compound & symmetry & theory & mean atomic volume [Å³/atom] & measured \\
\hline
Ca2CrWO8 & I-4m2 & SevenNet-0 (machine-learned potential) & 15.1 & - \\
BiSbTe3 & P21/m & PBE+D3(BJ) & 32.5 & - \\
Cu2BrCl & Cm & GFN1-xTB (tight binding) & 22.6 & - \\
α-zirconium & P63/mmc & GGA-PBE & 23.4 & volume 23.28 Å³/atom (diffraction) \\
ScAl2B5N8 & Cm & r2SCAN meta-GGA & 7.9 & - \\
Al2PN & P-4m2 & GGA-PBE & 15.3 & - \\
Ta2Co & I4/mcm & GGA-PBE & 15.6 & volume 15.49 Å³/atom (diffraction) \\
NiHI & P63/mmc & vdW-DF & 19.6 & - \\